First-principles data

GGA-PBEsol gives tetragonal YCuSi (P4/nmm) a V/N of 17.8 Å³/atom. Experiment gives YCuSi (P63/mmc) a volume of 18.49 Å³/atom (diffraction). r²SCAN gives rhombohedral KInO2 (R-3m) (on the lattice of KPrO2) a calculated lowest direct bandgap of 1.719 eV. r²SCAN gives tetragonal LiCd2GaSe4 (I-4) a lowest zone-centre optic mode frequency (negative when imaginary) of 50.54 cm^-1. GGA-PBEsol predicts that tetragonal Hf5Pt4Au (P4/mmm) (remark: without LO-TO splitting) has a top zone-centre optical mode of 152 cm^-1. WC gives L11 PtCo (R-3m) a calculated E_gap of 0.00 eV. In the lab, PtCo (P4/mmm) shows a band gap of 0 eV (metallic, no gap). vdW-DF-C09 predicts that RuCo2IrRh2Al6 (Pmm2) has a DOS within ~0.4 eV of E_F of 0.303 states/eV per atom. HSE06 gives MgAg2MoSe4 (I-4) (remark: not the ground state) a ΔE_f of -0.48 eV atom⁻¹. r²SCAN predicts that tetragonal BaAl2NbO6 (I-42m) has a V/N of 10.6 Å³/atom.